We ran MS2 on antifluorite Na2S (space group Fm-3m) and found that its a-axis length is 6.481 Å. Measurements on it find a = 6.526 Å (antifluorite).

We ran HSE06+D3 on GdAl2 (space group Fd-3m) and found that its a-axis length is 7.758 Å. When GdAl2 (Fd-3m) is measured, a = 7.9 Å (powder).